Simulation summary

formula; symmetry; system; functional; remark; result; expt.
MgZrRu4; F-43m, no. 216; -; DFT (r2SCAN); -; V/N 16.0 Å^3/atom; -
MgCd4Se5; R3m, no. 160; -; GW (G0W0@r2SCAN); -; calculated minimum direct band gap 1.841 eV; -
AuFeI4; I-4, no. 82; -; AM05; not the ground state; net spin moment 0.80 μB/atom; -
Ni2In; Fd-3m, no. 227; -; r2SCAN+rVV10; -; DOS within ~0.2 eV of EF 1.183 states/eV per atom; -
Li2GeMoN4; I-4, no. 82; -; r2SCAN+rVV10; -; V/N 11.7 Å^3/atom; -
Sr3AsCl3; Pm-3m, no. 221; -; PET-OMAD-S (machine-learned potential); -; "lowest zone-center optical phonon frequency (negative if imaginary) 55.32 cm⁻¹; directionally averaged lattice thermal conductivity κL at room temperature 3.270 W/(m·K); orientation-averaged phonon thermal conductivity at room temperature for isotopically pure material 3.281 W/(m·K)"; -
Mg3Hf2ZrNi6; Immm, no. 71; -; DFT (r2SCAN); -; V/N 14.7 Å^3/atom; -
Fe5Ga; Cmmm, no. 65; (001) in-plane biaxial strain of +0.8%; hybrid DFT (HSE06); -; net spin moment 2.38 μB/atom; -
Be2CdZnS4; P3m1, no. 156; -; DD-r2SCANH+SOC; -; calculated minimum direct band gap 3.578 eV; -
Fr2KIBr2; C2/m, no. 12; -; DFT (r2SCAN); -; "relative permittivity εr (electronic contribution, averaged over directions) 2.604; directionally averaged long-wavelength refractive index 1.614"; -
CuAgCdSnS4; I-4, no. 82; -; GAM; -; bulk modulus K 47 GPa; -
ScIn2AlN4; R-3m, no. 166; external pressure of 2 GPa; hybrid DFT (HSE06); -; calculated minimum direct band gap 2.998 eV; -
TiS; P63/mmc; -; DFT (LDA); -; calculated band gap Eg 0.00 eV; -
Sr2CuRuFe2Si4; C222, no. 21; -; r2SCAN+rVV10; -; calculated band gap Eg 0.00 eV; -
RbAuF6; R-3, no. 148; -; DFT (r2SCAN); -; "lattice parameter along the a axis 7.623 Å; c 7.559 Å; density ρ 5.190 g/cc; nearest-neighbor distance averaged over all atoms 2.042 Å"; a = 7.638 Å (powder X-ray diffraction)
Sc2AlN3; Pmmm, no. 47; -; DFT (r2SCAN); -; lowest zone-center optical phonon frequency (negative if imaginary) 16.94 cm⁻¹; -